First-principles data

Q: What does PBE+D4 give for ordered GaTe0.25Se0.75 in P3m1, no. 156 (+1.5% strain along the [1-100] axis, no transverse cell relaxation) (remark: doubtful: the gap is so narrow that the bands may be inverted)?
A: The hole conductivity effective mass (directional harmonic mean) is 0.114 m_e.

Q: What does DFT (PBEsol) give for KNaMgF4 in I4mm (-1.2% biaxial strain in the (001) plane)?
A: The calculated minimum direct band gap is 6.347 eV.

Q: What does DFT (r2SCAN) give for In3Ni2Pd in Cmmm, no. 65 (+3% (001) biaxial strain, out-of-plane dimension fixed)?
A: The nearest-neighbor distance averaged over all atoms is 2.701 angstrom, the minimum distance from Pd to its nearest neighbors is 2.753 angstrom and the maximum first-shell bond length around palladium is 2.787 angstrom.

Task: estimate the DFT (r2SCAN) result for NaMgAs in P4/nmm.
Answer: average volume per atom 23 Å³/atom
Measurements on NaMgAs (P4/nmm) find a volume of 23.26 Å³/atom (diffraction).